Calculated properties

Formula & Space group & Theory & Result & experimental value \\
\hline
fluorite-type SrCl2 & Fm-3m & LDA & isotropic shear modulus 16.8 GPa; E (polycrystalline average) 44.8 GPa; Poisson's ratio of a randomly oriented polycrystal 0.331; elastic stiffness coefficient c11 81.9 GPa; elastic stiffness coefficient c12 25.2 GPa; elastic stiffness coefficient c13 25.2 GPa & shear modulus 16.1 GPa (fluorite), Poisson's ratio 0.292, C11 68 GPa (fluorite, single crystal, 300 K, ultrasonic), C12 16.4 GPa \\
Mn3Sn & P6_3/mmc, No. 194 & r2SCAN, Reuss's bound at 300 K & bulk elastic modulus 66 GPa & bulk modulus 64.5 GPa (hexagonal kagome, antiferromagnetic, single crystal, 300 K, resonant ultrasound spectroscopy) \\
PbAlO(BO3) & Pnma & LAK & length of lattice vector a 7.014 Å; lattice constant b 5.785 Å; lattice parameter c 8.151 Å & a = 6.921, b = 5.713, c = 8.021 Å (295 K, powder neutron diffraction, on the paper's own axes) \\
C15 NbCo2 & - & r2SCAN+rVV10 & net spin moment 1.10 Bohr magnetons per atom & - \\
Th3N4 & R-3m, No. 166 & vdW-DF2 & length of lattice vector a 3.945 Å; lattice parameter c 28.468 Å & a = 3.87, c = 27.39 Å (hexagonal) \\
almandine (Fe3Al2Si3O12) & - & HSEsol & calculated smallest direct gap 3.69 eV & - \\
Ba3MgNb2O9 & P-3m1, No. 164 & r2SCAN+rVV10 & atomic volume 13.6 Å³/atom & volume 13.65 Å³/atom (diffraction) \\
chalcopyrite ZnSiP2 & I-42d, No. 122 & HSEsol & isotropic shear modulus 59.4 GPa; E (polycrystalline average) 148 GPa; Poisson's ratio of a randomly oriented polycrystal 0.248; elastic stiffness coefficient c11 153 GPa; elastic stiffness coefficient c12 66.8 GPa; elastic stiffness coefficient c13 72.4 GPa & - \\
monoclinic CrS & - & r2SCAN+rVV10 & calculated band gap E_g 0.00 eV & - \\
VCl3 & R-3 & PBEsol & length of lattice vector a 5.911 Å; lattice parameter c 18.275 Å & a = 6.012 Å (BiI3 type) \\
NdPO4 & P21/c & r2SCAN & length of lattice vector a 6.412 Å; lattice constant b 6.985 Å; lattice parameter c 8.151 Å; interaxial angle β 126.19 deg & b = 6.956 Å (powder X-ray diffraction, on the paper's own axes) \\
SrAuSi3 & I4mm & HSE06, corrected for spin-orbit coupling & ΔH_f -0.36 eV per atom & - \\
rock-salt YbTe & - & PBEsol & atomic volume 29.1 Å³/atom & volume 32.25 Å³/atom (diffraction) \\
K2CuIn3Se6 & C2/c & SCAN & ΔH_f -0.88 eV per atom & - \\
Fe2P-type Pt2Ge & P-62m, No. 189 & PBE & ΔH_f -0.34 eV per atom & - \\
Zr5Sn3 & P6_3/mcm, No. 193 & r2SCANh & atomic volume 22.6 Å³/atom & - \\